Computed values

L10 iron platinum
functional: LDA (VWN)
density of states N(E) averaged over approximately EF ± 0.2 eV: 0.679 states/eV per atom
Fermi velocity averaged over the Fermi surface: 4.800 10⁵ m/s
spin polarisation in the vicinity of the Fermi level: -32.03 %
largest local magnetic moment (spin contribution): 2.815 μB
experiment: ordered moment 2.8 μB (for Fe, by neutron diffraction, on a bulk sample)

trigonal Ge3S2Se in P-3m1, no. 164
functional: DFT (PBEsol)
formation energy: -0.26 eV/atom

rhombohedral Zn6MgSe7 in R3m, no. 160, +0.8% equibiaxial strain in (0001)
functional: PBE+D3(BJ)
average electron effective mass: 0.10 m_0

tetragonal NbPb2LaO6 in P4/mmm, no. 123
functional: HSE06 hybrid DFT
calculated band-gap energy: 0.63 eV